Computed values

| formula | space group | functional | result | measured |
|---|---|---|---|---|
| LiYCo2 | #51 | r²SCAN | largest atomic magnetic moment 1.83 μB; magnetisation μ0M 0.00 T; magnitude of the spin polarization at the Fermi level 0.0 %; energy advantage of parallel spin alignment over the best alternative arrangement -9 meV per magnetic atom | - |
| FeCoRuSi | F-43m | r²SCAN | net magnetic moment μ 1.25 Bohr magnetons per atom | saturation moment per atom = 1.2 μB (5 K, isothermal magnetisation) |
| GdZnSi | P63/mmc | GGA-PBE | heat of formation -0.63 eV atom⁻¹ | - |
| RaCu2SnTe4 | #23 | r2SCAN+rVV10 | ρ_calc 6.03 g/cm³; energy relative to the most stable decomposition products 86 meV atom⁻¹; cohesive energy 3.47 eV atom⁻¹ | - |
| PbBiAuO2 | #63 | r2SCAN+rVV10 | heat of formation -0.84 eV atom⁻¹ | - |
| Lu2Ni3Si | P63/mmc | r²SCAN | V/N 14.6 Å³/atom | - |
| AsN4S4F5 | #11 | r2SCAN+D4 | ρ_calc 2.68 g/cm³; energy relative to the most stable decomposition products 274 meV atom⁻¹ | - |
| K3VSnAs4 | #4 | HSE06 | theoretical direct band gap 1.09 eV | - |
| MnP2O6 | #5 | GGA-PBE | heat of formation -1.97 eV atom⁻¹ | - |
| Mn3F8 | C2/m | r2SCAN+U | V/N 13.4 Å³/atom | - |
| SrPt3Al2 | P6/mmm | r²SCAN | V/N 18.2 Å³/atom | volume = 18.02 Å³/atom (293 K, diffraction) |
| strontium bromapatite (Sr5(PO4)3Br) | - | r²SCAN | net magnetic moment μ 0.00 Bohr magnetons per atom | - |